Computed values

* PdCuSn8 in C222: MACE-MPA-0 (machine-learned potential) bulk modulus B 51 GPa
* VW₃CN₃ in Cm: PET-OMAD-S (machine-learned potential) bulk modulus B 293 GPa
* Hf4Ni7Ge6 in Im-3m: MACE-MPA-0 (machine-learned potential) bulk modulus B 156 GPa
* hcp Co in P6₃/mmc: MEAM (force field) bulk modulus B 195 GPa; vs experimental value: bulk modulus 196 GPa (hcp, extrapolated to 0 K)
* IrCu2Al in R3m: PET-OMat-S (machine-learned potential) bulk modulus B 177 GPa
* cubic SrZrO3 in Pm-3m: CHGNet 0.3.0 (machine-learned potential) bulk modulus B 149 GPa; vs experimental value: SrZrO3 (Pnma): bulk modulus 157 GPa (powder, quoted from McKnight et al. and Knight and Bull)
* Sn3Si5 in Pm: GGA-PBE bulk modulus B 61 GPa
* MgCoO₂ in R3̄m: rigid-ion Morse (force field) bulk modulus B 164 GPa
* Sr₂InPO₆ in Fm3̄m: SevenNet-0 (machine-learned potential) bulk modulus B 156 GPa
* Hf₃TiS₄Se₄ in P3m1: PET-MAD-S 1.6+D3(BJ) (machine-learned potential) bulk modulus B 29 GPa
* 1T-ZrSe2 in P-3m1, on the lattice of SnSe2: PBE+D3(BJ) bulk modulus B 29 GPa
* TaAs in I4₁md: SevenNet-l3i5 (machine-learned potential) bulk modulus B 189 GPa